cubic perovskite BaNbO3 by LDA -> mean atomic volume 14 A^3/atom; vs experiment: volume = 13.18 Å³/atom (diffraction)
Ca2CrO3F (P4/nmm) by PBE+U -> cell parameter a 3.883 Å, lattice parameter c 11.99 Å
Mn3GaN (Pm-3m) by PBE -> DOS within ~0.2 eV of EF 0.715 states/eV per atom, spin polarisation in the vicinity of the Fermi level -29.79 %, maximum atom-resolved spin moment 1.032 μ_B; vs experiment: ordered moment = 2.34 μB (cubic, for Mn, 4.2 K)
BiAlO3 (R3m), +0.5% biaxial strain in the (0001) plane by PBEsol -> harmonic average of the effective mass of holes over crystal directions 1.380 m_e, strain energy Es 0.504 meV per atom, ⟨σ∥⟩ (tension positive) 1.852 GPa
Sc2AlSb3 (P-6m2) by PBE -> DOS within ~0.2 eV of EF 0.322 states/eV per atom
ZnGeBr6, sheet by PBE0@PBE -> calculated band gap Eg 3.2 eV
Mg2ZnS3 (Immm) by PBE -> theoretical density 3.333 g/cm³, average nearest-neighbor distance 2.576 Å, cell parameter a 3.670 Å, b 5.192 Å, lattice parameter c 10.99 Å, average nearest-neighbor distance at the 6-coordinate S site 2.594 Å
CaSrSn2O6 (P4/mmm) by LDA (remark: without LO-TO splitting) -> highest optical phonon frequency at Γ 817 cm⁻¹